Calculated properties

formula & symmetry & system & measured & theory & remark & result \\
\hline
YNaGeO$_{4}$ & Pnma, orthorhombic & electrons as charge carriers & - & r2SCAN with spin–orbit coupling & - & thermoelectric power (TEP) at 600 K with doping of 1e+18 per cubic centimetre -483 uV/K; thermoelectric power (TEP) at 600 K with doping of 1e+19 per cubic centimetre -288 uV/K; thermoelectric power (TEP) at 600 K with doping of 1e+20 per cubic centimetre -118 uV/K \\
Ti2VO4 & Fdd2 & - & - & r2SCAN+U & - & E$_{f}$ -2.83 eV/atom \\
Al$_{3}$YCaO$_{7}$ & P2$_{1}$, monoclinic & - & - & r2SCAN meta-GGA & - & RI for light linearly polarised in the direction θ = 83° (from z), φ = 180° (from x) 1.745; refractive index n$_{b}$ (E ∥ b) 1.756; RI for light linearly polarised in the direction θ = 7° (from z), φ = 0° (from x) 1.757 \\
Ga$_{2}$H$_{3}$P$_{3}$O$_{9}$ & P6$_{3}$/m, hexagonal & - & - & r2SCAN meta-GGA & - & highest polar longitudinal optical phonon frequency 2537 cm^-1 \\
Fe$_{5}$SiB$_{2}$ & I4/mcm, tetragonal & - & - & r2SCAN meta-GGA & - & directionally averaged linear thermal expansion coefficient α$_{L}$ at 100 K 3.2 ppm/K; directionally averaged linear thermal expansion coefficient α$_{L}$ at 200 K 6.5 ppm/K; directionally averaged linear thermal expansion coefficient α$_{L}$ at 300 K 7.9 ppm/K; directionally averaged linear thermal expansion coefficient α$_{L}$ at 400 K 8.6 ppm/K; directionally averaged linear thermal expansion coefficient α$_{L}$ at 500 K 8.9 ppm/K; directionally averaged linear thermal expansion coefficient α$_{L}$ at 700 K 9.1 ppm/K \\
SrSiB$_{2}$O$_{6}$ & R$\bar{3}$, rhombohedral & - & - & r2SCAN meta-GGA & - & u$_{rms}$ of O along c at 298 K 0.091 angstrom; r.m.s. amplitude of thermal vibration of O transverse to the c-axis at T = 298 K 0.068 angstrom \\
V$_{3}$Ta$_{2}$Si & P6$_{3}$/mmc, hexagonal & - & - & PBEsol with spin–orbit coupling & - & electron-phonon interaction constant λ$_{el}$-ph 0.77; proportion of the total e-ph coupling strength λ carried by the three lowest-lying branches 16 %; T$_{c}$ 7.5 K; anisotropic T$_{c}$ 7.6 K; McMillan superconducting critical temperature 8.0 K; Tc (Allen-Dynes) 8.4 K \\
Ca$_{2}$Sb$_{2}$S$_{5}$ & P2$_{1}$/c, monoclinic & positive charge carriers (holes) & - & r2SCAN with spin–orbit coupling & - & thermoelectric power (TEP) at 900 K with doping of 1e+18 per cubic centimetre 640 uV/K; thermoelectric power (TEP) at 900 K with doping of 1e+19 per cubic centimetre 442 uV/K; thermoelectric power (TEP) at 900 K with doping of 1e+20 per cubic centimetre 250 uV/K; thermoelectric power (TEP) at 900 K with doping of 1e+21 per cubic centimetre 90 uV/K \\
Cd$_{2}$OS & I$\bar{4}$2d, tetragonal & - & - & r2SCAN meta-GGA & - & C11 92.0 GPa; C12 76.0 GPa; C13 76.5 GPa; C33 92.0 GPa; C44 29.4 GPa; C66 21.9 GPa \\
FeRuTe4 & P2/m & - & - & r2SCAN with spin–orbit coupling & The undoped crystal's own electrons and holes change the coefficient by 10 μV/K or more up to 10¹⁹ per cm³ at 600 K and up to 10²⁰ at 900 K, and the second set's often at heavier doping and lower temperature too. Those values hang on the gap, and on giving electrons and holes the same relaxation time. r2SCAN usually makes a gap too narrow & undoped thermopower at 300 K with ∇T along the direction of best electrical conduction 294 uV/K; undoped thermopower at 600 K with ∇T along the direction of best electrical conduction 86 uV/K; undoped thermopower at 900 K with ∇T along the direction of best electrical conduction 111 uV/K; undoped Seebeck coefficient along the second-best conducting direction at 300 K 507 uV/K; undoped Seebeck coefficient along the second-best conducting direction at 600 K 228 uV/K; undoped Seebeck coefficient along the second-best conducting direction at 900 K -26 uV/K \\
ZnGeN$_{2}$ & P2$_{1}$/c, monoclinic & - & ZnGeN2 (alloy, P63mc): refractive index 2.35 (film, at 632.8 nm, rutile prism coupling) & r2SCAN meta-GGA & - & high-frequency dielectric constant 5.36; vibrational part of the static dielectric constant 4.32; refractive index 2.32; birefringence δ 0.044; sub-bandgap reflectance 0.157; electronic polarizability α$_{e}$ 6.76 Å³ per formula unit \\
La2CoInO6 & P21/c & at 600 K & - & r2SCAN+U & - & 50% thermal conductivity accumulation frequency at 100 nm grain size 65 cm^-1; 90% thermal conductivity accumulation frequency at 100 nm grain size 258 cm^-1 \\
Sc3AsS2 & Immm & - & - & r2SCAN meta-GGA & - & cell volume per atom 18.6 Å³/atom \\
Li4P2S6 & P-3m1 & electrons & - & HSE06 with spin–orbit coupling & - & maximum power factor divided by relaxation time at 300 K with a Seebeck coefficient magnitude of at least 100 μV/K 13 ×10¹⁰ W/(m K² s) \\
cubic Sn$_{2}$K$_{2}$O$_{3}$ & - & - & - & r2SCAN meta-GGA & - & electron polaron coupling constant α 1.88; electron polaron binding energy E$_{p}$ 93 meV; effective mass of the electron polaron 1.4 m0; Fröhlich electron-phonon coupling parameter for holes 0.942; E$_{b}$ (hole polaron) 46 meV; hole-polaron mass m$_{pol}$ 0.30 m0 \\
cubic Na$_{3}$SbS$_{4}$ & - & - & - & r2SCAN meta-GGA & signs depend on the cell's orientation & Pockels coefficient r$_{41}$ -3.50 pm/V \\
TiZr$_{2}$O$_{6}$ & P4$_{2}$/mnm, tetragonal & positive charge carriers (holes) & - & r2SCAN with spin–orbit coupling & - & thermoelectric power (TEP) at 900 K with doping of 1e+18 per cubic centimetre 723 uV/K; thermoelectric power (TEP) at 900 K with doping of 1e+19 per cubic centimetre 525 uV/K; thermoelectric power (TEP) at 900 K with doping of 1e+20 per cubic centimetre 328 uV/K; thermoelectric power (TEP) at 900 K with doping of 1e+21 per cubic centimetre 148 uV/K \\
TaSb$_{2}$ & C2/m, monoclinic & - & - & r2SCAN with spin–orbit coupling & The undoped crystal's own electrons and holes change the coefficient by 10 μV/K or more up to 10²⁰ per cm³ at 300 K, up to 10²¹ at 600 K and up to 10²¹ at 900 K, and the second set's often at heavier doping and lower temperature too. Those values, of which some even have their sign reversed, hang on the overlap, and on giving electrons and holes the same relaxation time. HSE06 gives these bands no gap & σ$_{3}$/τ (undoped, 300 K) 20 ×10¹⁸ per Ω m s; σ$_{3}$/τ (undoped, 600 K) 26 ×10¹⁸ per Ω m s; σ$_{3}$/τ (undoped, 900 K) 32 ×10¹⁸ per Ω m s \\
FeScAs$_{2}$O$_{8}$ & I$\bar{4}$m2, tetragonal & at 300 K & - & r2SCAN+U & - & median mean free path of heat-carrying phonons 5.5 nm; median heat-carrier speed 2.9 km s⁻¹; median τ of heat-carrying phonons 1.7 ps \\
Ca3Si2O7 & P21/c & Si 2p3/2 core level & - & HSE06 hybrid DFT & - & core-level binding energy referenced to the VBM 98.23 eV \\
In$_{2}$Se$_{2}$S & C2/m, monoclinic & - & - & r2SCAN+rVV10 & - & average on-site IFC (In) 126 N/m; average on-site IFC (Se) 118 N/m; average on-site IFC (S) 92 N/m \\
BeHgS$_{2}$ & I$\bar{4}$2d, tetragonal & electrons as charge carriers & - & HSE06 with spin–orbit coupling & - & thermoelectric power (TEP) at 300 K with doping of 1e+18 per cubic centimetre -319 uV/K; thermoelectric power (TEP) at 300 K with doping of 1e+19 per cubic centimetre -140 uV/K; thermoelectric power (TEP) at 300 K with doping of 1e+20 per cubic centimetre -39 uV/K \\
Han purple (CuBaSi$_{2}$O$_{6}$) & I4$_{1}$/acd, tetragonal & - & - & r2SCAN meta-GGA & without LO-TO splitting & ω$_{max}$(Γ) 1099 cm^-1 \\
Y$_{2}$Si$_{3}$O$_{3}$N$_{4}$ melilite & - & electrons as charge carriers & - & HSE06 with spin–orbit coupling & - & thermoelectric power (TEP) at 600 K with doping of 1e+18 per cubic centimetre -529 uV/K; thermoelectric power (TEP) at 600 K with doping of 1e+19 per cubic centimetre -333 uV/K; thermoelectric power (TEP) at 600 K with doping of 1e+20 per cubic centimetre -152 uV/K; thermoelectric power (TEP) at 600 K with doping of 1e+21 per cubic centimetre -43 uV/K \\